r²SCAN predicts that Cu3Zn2Ga3S8 (space group P222) has a density of 4.34 g/cm³, a ΔE vs. competing phases of 8 meV/atom and a cohesion energy of 3.70 eV/atom. r²SCAN gives MnCrO3 (space group No. 9) a calculated smallest direct gap of 0.81 eV. r2SCAN+U, with Eu²⁺ and U = 5 eV gives TlEuCl3 (space group No. 167) an energy gap E_g including the 4f states at the r2SCAN+U level of 2.56 eV. r2SCAN+rVV10 predicts that K2Ti5O8N2 (space group No. 12) has a density of 3.82 g/cm³, a ΔE vs. competing phases of 55 meV/atom and a cohesion energy of 6.25 eV/atom. r²SCAN gives LiCuP2N4 (space group I-4) a density of 4.16 g/cm³, a ΔE vs. competing phases of 11 meV/atom and a cohesion energy of 4.54 eV/atom. r2SCAN+U+rVV10 predicts that LiTl2FeCl6 (space group No. 14) has a calculated electronic band gap of 2.1 eV. r²SCAN gives AuIn2 (space group No. 225) a shear modulus of elasticity of 22 GPa and a Young modulus of 59 GPa. r2SCAN+rVV10 gives ZnMn4S5 (space group No. 156) a formation enthalpy of -1.1 eV/atom. r²SCAN predicts that paraelectric hexagonal YMnO3 (space group No. 194) has a site magnetic moment (max.) of 3.14 Bohr magnetons, a saturation magnetic polarisation J_s of 0.00 T and an E(lowest non-FM order) − E(FM) of -25 meV per magnetic atom. Experimentally, YMnO3 (hexagonal, P63cm) has an ordered moment of 3.24 μB (for Mn, 6 K, neutron powder diffraction) and a saturation moment per atom of 0.04 μB (in a saturating field, average per Mn over oxygen-deficient strained film on Al2O3 with coexisting ferromagnetic and antiferromagnetic regions, SQUID magnetometry). GGA-PBE predicts that Cs3Bi2I6Cl3 (space group No. 164) has a mean atomic volume of 45 Å³ per atom. GGA-PBE gives Cs2I (space group No. 62) a formation enthalpy of -1.0 eV/atom. GGA-PBE predicts that CsBrO3 (space group No. 160) has a density of 3.89 g/cm³, a ΔE vs. competing phases of 84 meV/atom and a cohesion energy of 2.93 eV/atom. HSE predicts that PdCl2 (space group No. 14) has a calculated electronic band gap of 2.3 eV. r²SCAN predicts that Ba8NiSi (space group No. 129) has a density of 3.69 g/cm³, a cohesion energy of 2.72 eV/atom and a Fermi-level density of states of 0.52 per eV per atom. r²SCAN gives Ta2Co2NiSi (space group No. 12) a formation enthalpy of -0.4 eV/atom. r²SCAN gives Sc3Co2NiC3 (space group Ama2) a formation enthalpy of -0.4 eV/atom.